First-principles data

We ran EAM (force field) on Fe$_3$CoPt$_3$ [Cm, No. 8] (remark: without LO-TO splitting) and found that its maximum zone-center phonon frequency (no LO-TO splitting) is 258 cm⁻¹.
When YW$_6$P$_4$Cl$_4$ [P$\bar{1}$, No. 2] (uniaxial strain ∥ [010]: -0.8%) is calculated with DFT-PBE, the density of electronic states g(E) within roughly 0.4 eV on either side of the Fermi level is 0.258 states/eV per atom, the strain energy is 0.610 meV per atom and the applied uniaxial stress (σ > 0 for tension) is -1.211 GPa.
When BaSrZr2O6 [Pmm2] (-2% uniaxial strain along [100]) is calculated with rigid-ion Morse (force field) (remark: doubtful), the atomic volume is 14.4 Å³/atom.
When B2 CuZr is calculated with DFT-PBEsol, the density of electronic states g(E) within roughly 0.2 eV on either side of the Fermi level is 1.321 states/eV per atom, the mean carrier speed at the Fermi energy is 3.101 10⁵ m/s, the near-E$_F$ spin polarization is -3.70 % and the highest spin magnetic moment among all atomic sites is 0.104 μ_B.
We ran DFT (LDA) on TiS2 [P-3m1] (+1.5% uniaxial strain along [11-20]) (remark: doubtful) and found that its density of electronic states g(E) within roughly 0.2 eV on either side of the Fermi level is 0.197 states/eV per atom.
We ran PBE+D3(BJ) on MgZn2O3 [P3m1] (-0.75% biaxial strain in the (0001) plane) and found that its strain energy is 1.120 meV per atom and its average in-plane normal stress (+ tensile, − compressive) is -1.850 GPa.
We ran DFT (r2SCAN) on Na$_5$LiS$_6$ [Amm2, No. 38] and found that its lowest zone-center optical phonon frequency (negative if imaginary) is -35.59 cm⁻¹.
We ran DFT-PBE on GeSiO4 [C2] (+1.5% biaxial strain in the (001) plane) and found that its strain energy is 1.071 meV per atom and its average in-plane normal stress (+ tensile, − compressive) is 1.024 GPa.
We ran r²SCAN+rVV10 on K2SnBr6 [P21/c] (-0.5% biaxial strain in the (001) plane) and found that its electron effective mass m* is 0.63 m0.
When Hf$_2$Ti$_3$N$_5$ [Immm, No. 71] (-1.5% biaxial strain parallel to (010)) is calculated with DFT-PBEsol, the a-axis length is 3.021 angstrom, the lattice constant b is 4.372 angstrom, the length of lattice vector c is 15.07 angstrom, the ρ$_{calc}$ is 9.523 g/cm3, the avg. NN distance r$_{NN}$ is 2.108 angstrom and the smallest first-neighbour distance of hafnium is 2.149 angstrom.
We ran PBE+D3 on Rb5PBr2 [P4/mmm] and found that its computed electronic band gap is 0.46 eV.
When cristobalite-type BPO4 [I-4] (-1.6% biaxial strain in the (001) plane) is calculated with DFT-PBEsol, the lowest zone-center optical phonon frequency (negative if imaginary) is 231.7 cm⁻¹, the mean electronic dielectric constant ε$_∞$ is 2.666, the long-wavelength index of refraction (isotropic average) is 1.633 and the extraordinary minus ordinary refractive index is 0.015. Experiment gives unstrained BPO4 (I-4) a size of the birefringence of 0.0052 (at 1014 nm). Experiment gives unstrained BPO4 (high-cristobalite type, I-4) a refractive index of 1.597 (at 589 nm, mean index). Experiment gives unstrained BPO4 (tetragonal I-4) an electronic permittivity of 2.7 (single crystal, in the basal plane, 300 K, FTIR reflectivity).
We ran DFT (r2SCAN) on L1₂-ordered AgPt$_3$ and found that its density of electronic states g(E) within roughly 0.2 eV on either side of the Fermi level is 0.882 states/eV per atom and its mean carrier speed at the Fermi energy is 4.351 10⁵ m/s.
When B$_2$NAs [P$\bar{4}$m2, No. 115] (uniaxial strain ∥ [001]: -1%) is calculated with rVV10, the atomic volume is 9.9 Å³/atom.
When Sn2STe [P4/mmm] is calculated with DFT-PBE, the ρ$_{calc}$ is 5.620 g/cm3, the avg. NN distance r$_{NN}$ is 3.084 angstrom, the a-axis length is 4.361 angstrom, the length of lattice vector c is 6.170 angstrom and the average distance from the Sn site to its 6 nearest neighbors is 3.084 angstrom.
We ran DFT (LDA) on TaNb$_2$P$_3$ [Immm, No. 71] and found that its computed electronic band gap is 0.00 eV.
When CoPt$_3$Ge$_2$Si$_2$ [Pm, No. 6] is calculated with MACE-MPA-0 (machine-learned potential), the bulk modulus B is 173 GPa.
We ran PET-MAD-S 1.6+D3(BJ) (machine-learned potential) on Y$_4$As$_2$S$_3$ [P$\bar{6}$m2, No. 187] (remark: without LO-TO splitting) and found that its maximum zone-center phonon frequency (no LO-TO splitting) is 388 cm⁻¹.
We ran SevenNet-l3i5 (machine-learned potential) on BaSrNBr [R3m, No. 160] and found that its atomic volume is 27.6 Å³/atom.
When In$_4$Ga$_3$Sb$_7$ [R3m, No. 160] (R3m ordering, 29% unlike pairs) is calculated with PET-OMAD-S (machine-learned potential), the enthalpy of formation is -0.08 eV atom⁻¹.
We ran PET-OMat-S+D3(BJ) (machine-learned potential) on InGaSSe [P3m1, No. 156] (+1.5% biaxial strain parallel to (0001)) and found that its atomic volume is 25.9 Å³/atom.
When an atomically thin sheet of GeSb$_2$Te$_4$ is calculated with HSE06@PBE (remark: doubtful), the ionization energy is 4.61 eV.
When HgCd$_3$S$_3$Se [P3m1, No. 156] is calculated with Stillinger-Weber (force field), the lowest zone-center optical phonon frequency (negative if imaginary) is 49.56 cm⁻¹.
We ran DFT-PBE on AgAlTe$_2$ [R$\bar{3}$m, No. 166] (remark: without LO-TO splitting) and found that its maximum zone-center phonon frequency (no LO-TO splitting) is 261 cm⁻¹.